In experiments on CoNi3 (Fm-3m), the ordered moment is 1.9 μB (for Co, neutron diffraction). optB86b-vdW gives CoNi3 (I4/mmm, No. 139) an electronic density of states near the Fermi level (within about 0.2 eV) of 1.308 states/eV per atom, an average electron speed at the Fermi level of 2.517 10⁵ m/s, a spin polarisation in the vicinity of the Fermi level of -74.97 % and a highest spin magnetic moment among all atomic sites of 1.684 μB.

r2SCAN meta-GGA predicts that Mn3Fe2RuNi3Ga3 (Imm2) has an electronic density of states near the Fermi level (within about 0.4 eV) of 0.565 states/eV per atom, a spin polarisation in the vicinity of the Fermi level of 51.62 %, a maximum phonon frequency at Γ (simulation cell) of 288.0 cm^-1, a highest spin magnetic moment among all atomic sites of 3.290 μB and an excess enthalpy over a mechanical mixture of F-43m MnRuNiGa and F-43m MnFeNiGa of -3.010 meV/atom.

HISS gives LaPdGe2Si (I4mm, No. 107) a single-crystal elastic constant C33 of 158.9 GPa, a single-crystal elastic constant C44 of 62.81 GPa, a ν (Hill average) of 0.328, a speed of sound (longitudinal, polycrystalline) of 4.776 km s⁻¹, a S-wave velocity of the polycrystalline material of 2.417 km s⁻¹ and a Debye temperature derived from elastic moduli of 300.9 K.

revTPSS predicts that ZrTiCu (Imma, No. 74) has an electronic density of states near the Fermi level (within about 0.2 eV) of 1.578 states/eV per atom.

DFT (PBEsol) predicts that Pd6Ge2Si (P-6, No. 174) (remark: without LO-TO splitting) has a highest phonon wavenumber at q = 0 (without LO–TO splitting) of 326 cm^-1.

r2SCAN meta-GGA predicts that Cu2SiO4 (I-42d, No. 122) (biaxially strained by +0.8% in the (001) plane) (remark: without LO-TO splitting) has a highest phonon wavenumber at q = 0 (without LO–TO splitting) of 898 cm^-1.

GAM predicts that AgAsO3 (C2/m, No. 12) has an electron band mass of 0.26 m0.

Measurements on MgO (rock salt, Fm-3m) find a band gap of 7.7 eV. HLE17 predicts that h-BN-type MgO has a theoretical direct band gap of 4.760 eV.

r2SCAN meta-GGA predicts that Ag2B2TeS2Se (C2) (+3.6% biaxial strain in the (001) plane, other dimensions held) has a ⟨dNN⟩ of 2.199 angstrom, a minimum first-shell distance around S of 1.949 angstrom and a largest S–ligand distance in the first coordination shell of 1.963 angstrom.

HSE06@PBE gives NaNbS2 (P6_3/mmc, No. 194) a theoretical direct band gap of 1.875 eV.

r2SCAN meta-GGA gives BAl4Sb5 (I-4, No. 82) (remark: doubtful) an electron band mass of 0.31 m0.

HSE06 hybrid DFT gives Ta2Ge3 (I4/mmm, No. 139) an electronic density of states near the Fermi level (within about 0.2 eV) of 0.356 states/eV per atom.

HSE06 hybrid DFT predicts that La4Sc (R-3m, No. 166) (1 GPa) has a theoretical Eg of 0.00 eV.

DFT (PBEsol) gives Ta2V3Ni (R-3m, No. 166) a volume per atom of 14.1 Å³/atom.

As measured, unstrained LuVO4 (I41/a) has a highest zone-centre phonon of 830 cm⁻¹ (Raman). r2SCAN meta-GGA predicts that scheelite-type LuVO4 (biaxially strained by +1% in the (110) plane) (remark: without LO-TO splitting) has a highest phonon wavenumber at q = 0 (without LO–TO splitting) of 842 cm^-1.

DFT (PBEsol) gives Ag2PbSiTe4 (I-42m, No. 121) a ΔEf of -0.06 eV/atom.